Calculated properties

hexagonal-diamond germanium [P63/mmc] by Tersoff (force field) -> shear modulus (VRH average) 58.08 GPa, aggregate Young's modulus Y (VRH) 138.8 GPa, C11 156.7 GPa, C12 39.41 GPa, C13 31.26 GPa, C33 164.9 GPa; vs measured: Ge (Fd-3m): shear modulus 54.8 GPa, Young's modulus 133 GPa (single crystal, 298 K, whisker, along its axis)
spinel CdIn2O4 [Fd-3m], +1.5% biaxial strain in the (110) plane by PBE -> electron band mass 0.15 m_0
Cd2MgSe3 [P21], -0.5% [010] uniaxial strain by vdW-DF -> m_h* (harmonic average over directions) 0.374 m_0
GaInY2O6 [P-6m2], biaxially strained by +2% in the (0001) plane, cell otherwise fixed by PBE0@PBE -> calculated smallest direct gap 4.757 eV
Zr3HfO8 [Pmmm] by PBEsol -> calculated smallest direct gap 3.266 eV
Mo2S3Se [P3m1], -1% [0001] uniaxial strain by PBE -> calculated smallest direct gap 1.307 eV
IrCoGeSi [P21], -1% uniaxial strain along [001] by r²SCAN -> cell parameter a 4.602 Å, lattice parameter b 4.747 Å, unit cell dimension c 4.709 Å, ρ_calc 11.36 g cm⁻³, average nearest-neighbor distance 2.322 Å, d_min(Si–first shell) 2.288 Å
HgCsAs3O6 [R3], biaxial ε_∥ = -1%, (0001) plane by PBEsol -> volume 19.6 Å³/atom
Zn2MgO3 [Imm2], -1.2% [001] uniaxial strain by vdW-DF2 -> calculated smallest direct gap 1.611 eV; vs measured: Zn2MgO3 (alloy, P63mc): band gap 3.99 eV (film, optical transmission)
W2MnRbO8 [C2/c] by r²SCAN -> net spin moment 0.33 μB/atom
Al2GaB2As5 [Imm2] by mBJ -> m_h* (harmonic average over directions) 0.303 m_0
AgSbTe2 [P42/mmc] by r²SCAN -> ΔH_f 0.05 eV atom⁻¹; vs measured: AgSbTe2 (Fm-3m): formation enthalpy -44.5 kJ/mol (298 K, EMF)
NbWO4 [Pmmm] by r²SCAN (remark: doubtful: the average over energy may be far from the value at the Fermi level itself, and can even change the other way) -> average DOS within approximately ±0.4 eV of the Fermi level 0.433 states/eV per atom
Ca2RuSnO6 [I4/m] by PBE (remark: not the ground state) -> ΔH_f -1.95 eV atom⁻¹
VCrS4 [P2/m], biaxial ε_∥ = -2%, (001) plane by PBE+D3(BJ) -> average DOS within approximately ±0.2 eV of the Fermi level 0.553 states/eV per atom, spin polarization around the Fermi energy -2.45 %, largest atomic spin magnetic moment 1.755 Bohr magnetons, E(ε) − E(0) 6.575 meV per atom, average in-plane stress (tensile positive) -3.249 GPa
La4Fe3Si5 [Amm2] by PBE -> net spin moment 0.00 μB/atom
Sn3MgO4 [P4mm] by HSE06@PBE -> calculated band gap 1.71 eV
wurtzite gallium(III) arsenide [P63mc] by PBEsol+D3(BJ) -> K_0 71 GPa; vs measured: GaAs (cubic, F-43m): bulk modulus 75 GPa
spinel V3O4 by AM05 -> net spin moment 0.60 μB/atom
Bi2AlGa [P3m1] by MACE-MPA-0 (machine-learned potential) -> shear modulus (VRH average) 16.97 GPa, aggregate Young's modulus Y (VRH) 45.16 GPa, C11 67.08 GPa, C12 35.02 GPa, C13 30.21 GPa, C33 75.91 GPa
L10 iron palladium, treated as non-magnetic by WC -> average DOS within approximately ±0.4 eV of the Fermi level 2.204 states/eV per atom
Ga6TeSe2S3, freestanding sheet, uniaxial strain ε_xx = -1.6%, x ∥ shortest lattice vector by HSE06@PBE (remark: doubtful) -> IP 6.38 eV
TiTaVC3 [P3m1] by PBEsol -> ρ_calc 8.828 g cm⁻³, average nearest-neighbor distance 2.133 Å, cell parameter a 3.049 Å, unit cell dimension c 7.381 Å, mean Ti-site bond distance (CN = 6) 2.153 Å
SnCdS2 [P4mm] by MACE-MPA-0 (machine-learned potential) (remark: doubtful: it includes the strain energy of another functional's geometry) -> ΔH_f -0.27 eV atom⁻¹
Cu3Mn [Cmmm], +1.5% [010] uniaxial strain by PBEsol (remark: not the ground state) -> net spin moment 0.89 μB/atom
LiBr (lithium bromide), freestanding sheet by LAK -> calculated smallest direct gap 6.325 eV
AlGa2InSe6 [R3] by PBEsol -> ρ_calc 5.687 g cm⁻³, average nearest-neighbor distance 2.541 Å, cell parameter a 6.566 Å, unit cell dimension c 17.72 Å, mean first-shell distance ⟨R⟩ for the Se site 2.601 Å
TlZnGd [P63/mmc], biaxial ε_∥ = +1.6%, (0001) plane by PBEsol -> cell parameter a 4.753 Å, unit cell dimension c 7.027 Å, ρ_calc 10.32 g cm⁻³, average nearest-neighbor distance 2.915 Å, d_min(Tl–first shell) 2.744 Å, maximum first-shell Tl–neighbour separation r_max 2.744 Å
Zn2Cd4S3Se3 [P3m1] by PBEsol+U -> electron band mass 0.10 m_0
Ga2In2Se3Te [P3m1] by r2SCAN+D4 (remark: doubtful: it includes the strain energy of another functional's geometry) -> ΔH_f -0.58 eV atom⁻¹
La2TiInO6 [R-3] by SevenNet-l3i5 (machine-learned potential) (remark: without LO-TO splitting) -> top zone-centre optical mode 473 1/cm
TiPt4Si3 [Pm] by MACE-MPA-0 (machine-learned potential) (remark: without LO-TO splitting) -> top zone-centre optical mode 366 1/cm